Formula	Symmetry	Case	Method	Remark	Result	lab value
hafnium tungsten oxide HfWO₄	Cmmm, no. 65	[001] axis strained uniaxially by -2%	r2SCAN	-	volume 12 Å³ per atom	-
Co₃PtGeSi₃	R3, no. 146	under biaxial strain of +2.4% in the (0001) plane	PBE	-	a-axis lattice constant 6.618 Å; lattice parameter c 7.943 Å; ρ_calc 8.745 g/cc; average nearest-neighbor distance ⟨dNN⟩ 2.369 Å; shortest Co nearest-neighbour distance 2.345 Å; longest Co bond length in the first coordination shell 2.900 Å	-
calcium silver cobalt arsenide CaAgCoAs₂	I-4m2, no. 119	under biaxial strain of -1.5% in the (001) plane	optB88-vdW	-	magnetization M 0.0 μ_B/atom	-
E-phase TiNiSi	-	under biaxial strain of -1% in the (001) plane	LDA	-	volume 12 Å³ per atom	unstrained TiNiSi (Pnma): volume 13.19 Å³/atom (diffraction)
VSe2	-	sheet, +0.5% biaxial strain in its plane	PBEsol	not the ground state	E_vac − EF 5.0 eV	-
InBN2	P3m1	-	GW (G0W0@PBE)	-	theoretical band gap 1.4 eV	-
lead magnesium oxide PbMgO₂	P4/nmm, no. 129	-	PBE	doubtful	lattice parameter c 11.94 Å	-
CsAgF3 perovskite	I4/mcm	+2.25% uniaxial strain along [110]	PBEsol	-	theoretical band gap 0.0 eV	-
beta-silicon carbide	-	[001] axis strained uniaxially by -2.4%	GFN1-xTB (tight binding)	-	directionally averaged hole effective mass (harmonic mean) 0.832 m_e; E_strain 4.944 meV atom⁻¹; uniaxial stress σ (positive in tension) -5.752 GPa	unstrained SiC (3C, F-43m): hole mass 0.45 m_e
KTiOTe	Pmm2, no. 25	under biaxial strain of +2% in the (010) plane	PBE	-	magnetization M 0.3 μ_B/atom	-
zinc-blende ZnS	F-43m	-0.5% biaxial strain in the (111) plane	r2SCAN	-	volume 19 Å³ per atom	unstrained ZnS (F-43m): volume 19.78 Å³/atom (diffraction)
titanium orthosilicate (TiSiO₄)	R-3m, no. 166	-	SevenNet-0+D3(BJ) (machine-learned potential)	-	elastic modulus C44 20.33 GPa; ν_VRH 0.385; longitudinal acoustic velocity (polycrystalline average) 8.962 km/s; S-wave velocity of the polycrystalline material 3.873 km/s; Debye temperature from elastic constants 476.4 K	-
intermetallic Zr₂Co₂In	P4/mbm, no. 127	[100] axis strained uniaxially by -3%	SevenNet-l3i5 (machine-learned potential)	-	volume 17 Å³ per atom	-
SrSbP	P4/nmm, no. 129	under biaxial strain of +0.8% in the (001) plane	LAK	doubtful: the k-mesh, or the interpolation on it, may be too coarse	density of states within about 0.2 eV of the Fermi energy 0.103 states/eV per atom	-
ordered Ge₀.₆₂₅Si₀.₃₇₅	P3m1, no. 156	[11-20] axis strained uniaxially by +0.5%	PBE	-	a-axis lattice constant 3.989 Å; lattice parameter c 13.07 Å; ρ_calc 4.113 g/cc; average nearest-neighbor distance ⟨dNN⟩ 2.424 Å; shortest Si nearest-neighbour distance 2.359 Å; longest Si bond length in the first coordination shell 2.451 Å	-
intermetallic PbSn	Pm-3m, no. 221	-	PBE	-	formation enthalpy 0.1 eV per atom	-
MgSO4	Cmcm	-1% biaxial strain in the (001) plane	r2SCAN	doubtful	directionally averaged hole effective mass (harmonic mean) 2.047 m_e	-
chromium cobalt nickel boride CrCoNi₂B₄	Pm, no. 6	-	PBE	-	volume 8 Å³ per atom	-
intermetallic Hf₂Ag	I4/mmm, no. 139	external pressure of 1.5 GPa	PBEsol	-	a-axis lattice constant 3.166 Å; ρ_calc 13.13 g/cc; average nearest-neighbor distance ⟨dNN⟩ 2.954 Å; mean bond length between the Hf site and its 12 nearest neighbours 3.043 Å	-
Bi₂SSeTe	-	freestanding sheet, ε_biax = -1.5% in plane	r2SCAN	-	min. optical phonon freq. at Γ (imag. as negative) 40.91 cm⁻¹	-
FeNiB2	Amm2	-1.5% biaxial strain in the (001) plane	LDA	-	theoretical band gap 0.0 eV	-
PtNiSn2	P-3m1	-	PBE	-	elastic modulus C13 81.20 GPa; elastic modulus C33 220.8 GPa; elastic modulus C44 66.34 GPa; ν_VRH 0.326; longitudinal acoustic velocity (polycrystalline average) 4.105 km/s; S-wave velocity of the polycrystalline material 2.084 km/s	-
ordered HfTa₀.₅Nb₀.₅C₂	C2/m, no. 12	under biaxial strain of -0.5% in the (001) plane	PBE	-	volume 12 Å³ per atom	-
intermetallic AgInPb₂	P-6m2, no. 187	-	MACE-MPA-0 (machine-learned potential)	without LO-TO splitting	maximum zone-center phonon frequency (no LO-TO splitting) 135 cm⁻¹	-